crystal & symmetry & method & result & measured \\
\hline
Mg14FeZn & Amm2 & r2SCAN meta-GGA & magnetic moment per atom 0.00 μB/atom & - \\
SnTlPt2 & Pmmn & r2SCAN meta-GGA & average Pt Bader charge -0.74 e; average Tl Bader charge 0.46 e; average Sn Bader charge 1.02 e & - \\
cubic Hf3N4 & I-43d & r2SCAN meta-GGA & bulk modulus under hydrostatic loading 216 GPa & bulk modulus 227 GPa (powder, compression measurements) \\
ZnTlAsO4 & P21 & r2SCAN meta-GGA & energy separation between the two highest valence bands 0.00 eV & - \\
Ba3Sb2P & P-62m & r²SCAN+rVV10 & slope of E_g versus pressure -0.2 meV/GPa; calculated change in band gap per unit volumetric strain 0.01 eV; calculated direct-gap volume deformation potential a_V 0.43 eV; bulk modulus under hydrostatic loading 34.2 GPa & - \\
NpGaRb2Br6 & P21/c & r²SCAN+U & average Bader volume per Rb atom 30.2 Å3; average Bader volume per Ga atom 24.5 Å3; average Bader volume per Np atom 22.1 Å3; average Bader volume per Br atom 43.8 Å3 & - \\
MoBaO3 & Cm & r²SCAN+U shifted to the HSE06 gap & long-wavelength refractive index 2.55; optical permittivity ε_opt 6.50; RI at 589 nm 2.43; birefringence in the long-wavelength limit 0.372; optical anisotropy Δn (589 nm) 0.519; lowest photon energy with direct absorption coefficient α_dir ≥ 1 μm⁻¹ 1.16 eV & - \\
BiInS2 & R-3m & r²SCAN+rVV10 & position of the reflectivity dip 720 nm; dip reflectance 18 % & - \\
RhSbSe3 & Pnma & r2SCAN meta-GGA & effective mass of electrons 0.64 m₀ & - \\
TlI3 & Pnma & r²SCAN+rVV10 & elastic tensor component C11 26.6 GPa; elastic tensor component C12 11.8 GPa; elastic tensor component C13 13.6 GPa; elastic tensor component C22 23.1 GPa; elastic tensor component C23 13.1 GPa; elastic tensor component C33 19.5 GPa & - \\
ThLaN2I & P21/m & r²SCAN+rVV10 & bulk elastic modulus 52 GPa & - \\
Fe3Sb & Fm-3m & r2SCAN meta-GGA & unscreened Drude plasma energy 5.65 eV; position of the lowest plasmon resonance 19.84 eV; plasmonic FOM (−Re ε/Im ε) at 633 nm 0.21; solar-weighted absorptance of an optically thick sample 41 %; T_lum (film thickness 10 nm) 29 %; absorptive part ε_2 of the interband dielectric function averaged from 800 to 2500 nm 13 & - \\
Pd5B & P21/c & r2SCAN meta-GGA & formation energy per atom -0.23 eV per atom & - \\
Cd2Na2CsCl7 & I4/mmm & r²SCAN+rVV10 & energy separation between the two highest valence bands 0.00 eV & - \\
Sn2RhSc & Cmcm & r2SCAN meta-GGA & average Bader volume per Sc atom 12.7 Å3; average Bader volume per Rh atom 21.9 Å3; average Bader volume per Sn atom 23.4 Å3 & - \\
CaIr2Zn5 & Immm & r2SCAN meta-GGA & formation energy per atom -0.27 eV per atom & - \\
Ti3ICl7 & Cm & HSE06 hybrid DFT & calculated direct band gap 1.25 eV; calculated band-gap energy (incl. SOC) 1.17 eV & - \\
Mg4ScY3 & P4/mmm & r2SCAN meta-GGA & elastic tensor component C11 62.1 GPa; elastic tensor component C12 35.6 GPa; elastic tensor component C13 38.6 GPa; elastic tensor component C33 62.3 GPa; elastic tensor component C44 48.7 GPa; elastic tensor component C66 46.6 GPa & - \\
La5Pd5Cu2 & C2/m & r2SCAN meta-GGA & CIELAB lightness L* 74; CIE 1976 a* coordinate 4; b* 5; chroma C* 7 & - \\
BiCa3As & Pmmn & r²SCAN+rVV10 & shear modulus 26.1 GPa; Young's modulus E 64.7 GPa; Poisson ratio (ν) 0.24; crystallographic density D_x 4.43 g/cc; bulk modulus under hydrostatic loading 40.7 GPa; A_U 0.33 & - \\
MoGdO4Br & P-1 & r2SCAN meta-GGA & elastic tensor component C44 9.9 GPa; elastic tensor component C55 28.0 GPa; elastic tensor component C66 11.5 GPa; elastic tensor component C14 -1.4 GPa; elastic tensor component C15 8.1 GPa; elastic tensor component C16 1.5 GPa & - \\
GdNa2KI6 & C2 & r²SCAN+rVV10 shifted to the HSE06 gap & lowest photon energy with direct absorption coefficient α_dir ≥ 1 μm⁻¹ 4.39 eV; calculated absorption onset relative to the band gap 0.26 eV; lowest photon energy with direct absorption coefficient α_dir ≥ 10 μm⁻¹ 5.33 eV; direct absorption coefficient at 589 nm 0.00 per μm; theoretical maximum power conversion efficiency of a 0.5 μm thick solar cell from direct absorption 0.0 % & - \\
Ni4Cu3Ga2 & P-3m1 & r2SCAN meta-GGA & number of electrons in occupied 3d states per Ni atom 8.9; occupied Ni 3d band center relative to the Fermi level -1.82 eV; number of electrons in occupied 3d states per Cu atom 9.7; occupied Cu 3d band center relative to the Fermi level -3.14 eV; number of electrons in occupied 4s states per Ga atom 1.3; occupied Ga 4s band center relative to the Fermi level -7.61 eV & - \\
ZnCu2Pd & I-4m2 & r2SCAN meta-GGA & average Bader volume per Pd atom 16.3 Å3; average Bader volume per Cu atom 11.8 Å3; average Bader volume per Zn atom 11.4 Å3 & - \\